Al₄Ga₂P₅As (space group #8), +1% isotropic strain within the (001) plane / DFT-PBEsol / volume: 21 Å³ per atom
Al₂Mg₃O₆ (space group #160) / MACE-MPA-0 (machine-learned potential) / volume: 11 Å³ per atom
SiSSe (space group Ima2) / rVV10 / volume: 27 Å³ per atom
C₁₀H₆B₂F₄N₄ (space group #12), under an applied pressure of 6 GPa / MACE-MPA-0+D3(BJ) (machine-learned potential) / volume: 9 Å³ per atom [measured: C10H6B2F4N4 (C2/m) at ambient pressure: volume 10.73 Å³/atom (150 K, diffraction)]
CeCuHf2N4 (space group Cmcm), +1.6% biaxial strain in the (001) plane / DFT-PBEsol / volume: 12 Å³ per atom
Sb₄Te₃ (space group #166), uniaxially strained by -1.2% along [0001] / SCAN+rVV10 / volume: 31 Å³ per atom [measured: unstrained Sb4Te3 (R-3m): volume 31.50 Å³/atom (293 K, diffraction)]
Pd₁₂W (space group #204) / DFT-HSE06 / volume: 16 Å³ per atom
paraelectric LN / DFT-r2SCAN / volume: 11 Å³ per atom [measured: volume 10.29 Å³/atom (diffraction)]
SnGeSSe₃ (space group #11), +1.5% isotropic strain within the (100) plane / rev-vdW-DF2 / volume: 24 Å³ per atom
LaCsSTe (space group #160) / DFT-HSE06 / volume: 38 Å³ per atom
NiPt₅Co₄ (space group #10) / EAM (force field) / volume: 13 Å³ per atom
Pb3Mg2Se2Te3 (space group Immm) / DFT-PBEsol / volume: 29 Å³ per atom